Simulation summary

monoclinic O6V2Zn [C2] / PET-OMat-S (machine-learned potential) / volume: 15 Å³ per atom; vs expt.: volume 11.07 Å³/atom (diffraction)
tetragonal AlLa2O6Ru [I4/m] / MACE-MPA-0 (machine-learned potential) / volume: 12 Å³ per atom
KYTiTaO6 [P4mm] / PBE+D3(BJ) / volume: 12 Å³ per atom
FeCoNi [Imm2] / PET-OMat-S (machine-learned potential) / volume: 10 Å³ per atom
Sc2In2Al3N7 [Cm], -2.25% biaxial strain in the (001) plane / DFT (PBEsol) / volume: 10 Å³ per atom
tetragonal Pb3SnTe4 [P4/mmm] / DFT-LDA / volume: 32 Å³ per atom
body-centered cubic Al / DFT (PBEsol) / volume: 17 Å³ per atom; vs expt.: Al (Fm-3m): volume 16.41 Å³/atom (diffraction)
β-CK2O3 [C2/c], uniaxial strain ∥ [010]: +0.5% / DFT (PBE) / volume: 17 Å³ per atom; vs expt.: unstrained CK2O3 (P21/c): volume 15.66 Å³/atom (diffraction)
orthorhombic ordered In0.5Ga0.5Se [I222], +1.2% (001) biaxial strain / PET-OMAD-S (machine-learned potential) / volume: 25 Å³ per atom
tetragonal Hg2LuMn [P4/mmm] / MACE-MPA-0 (machine-learned potential) / volume: 21 Å³ per atom
orthorhombic Li4OS3Ti [Cmc2_1] / DFT (PBE) / volume: 17 Å³ per atom
trigonal HfN3Zr2 [P-3m1] / PET-OMat-S (machine-learned potential) / volume: 12 Å³ per atom
Nd2O2Se [P-3m1], -1% biaxial strain in the (0001) plane / DFT (PBE) / volume: 19 Å³ per atom; vs expt.: unstrained Nd2O2Se (P-3m1): volume 19.12 Å³/atom (diffraction)
SrAl2SnO6 [P4/mmm], at 8 GPa / DFT (PBEsol) / volume: 10 Å³ per atom
monoclinic PtSe4Ta [P2/m] / rVV10 / volume: 23 Å³ per atom
hexagonal diamond Sn [P63/mmc] / r2SCAN+rVV10 / volume: 35 Å³ per atom; vs expt.: Sn (I41/amd): volume 27.05 Å³/atom (diffraction)